Calculated properties

- tetragonal KScTi2O6 (P4/mmm): r2SCAN formation energy from the elements -3.1 eV per atom
- trigonal AgBiSe2 (P3m1): HSE06@PBE calculated band gap 1.8 eV [experimental value: AgBiSe2 (P-3m1): band gap 0.6 eV (at an unstated temperature)]